Be2 Hg1 S6 Zn3 (space group P3m1) was studied in HSE06@PBE, where its calculated direct gap E_g,dir equals 1.925 eV.

Within HSEsol, Bi1 Ca2 O6 Ta1 (space group I4/m) is found to have a calculated direct gap E_g,dir of 3.526 eV.

ordered InSe0.5S0.5 (space group P-6m2) was studied in PBE0@PBE, where its calculated direct gap E_g,dir equals 1.850 eV.

Within HSE06@PBE, Ca2 H4 Mg1 O10 Sb2 (space group P-1) is found to have a calculated direct gap E_g,dir of 4.608 eV.

Within DFT (PBE), tetragonal strontium titanium oxide (space group I4/mcm) ((001) biaxial strain, ε = -2.4%) is found to have a calculated direct gap E_g,dir of 2.074 eV. Experiment gives unstrained SrTiO3 (perovskite, I4/mcm) a band gap of 3.26 eV (single crystal, 3 K, optical absorption).

Within HSE06@PBE, WMoSeTe3 (space group P3m1) (at 3 GPa) is found to have a calculated direct gap E_g,dir of 1.385 eV.

Within PBEsol+D3, Al2 Ga1 In1 N4 (space group Cm) ((001) biaxial strain, ε = -1%) is found to have a calculated direct gap E_g,dir of 1.731 eV.

C1 Hg1 K4 S1 (space group R3m) ((0001) biaxial strain, ε = -2%) was studied in hybrid DFT (HSE06), where its calculated direct gap E_g,dir equals 1.053 eV.

Within optB88-vdW, scandium orthoniobate (space group I4_1/a) (5 GPa) is found to have a calculated direct gap E_g,dir of 3.597 eV. As measured, ScNbO4 (monoclinic wolframite-type, P2/c) at ambient pressure has a band gap of 4.8 eV (powder, UV-vis diffuse reflectance).

Within HSE06@PBE, Ga1 Nb1 O6 Sr2 (space group Fm-3m) is found to have a calculated direct gap E_g,dir of 5.272 eV. Measurements on Ga1 Nb1 O6 Sr2 (I4/m) find a band gap of 3.8 eV (powder, diffuse reflectance).

Ba2 Bi2 Zn1 (space group Ibam) was studied in HSE06@PBE, where its calculated direct gap E_g,dir equals 0.766 eV.

Within HSE06@PBE, SrAgSH (space group P4/nmm) is found to have a calculated direct gap E_g,dir of 2.358 eV.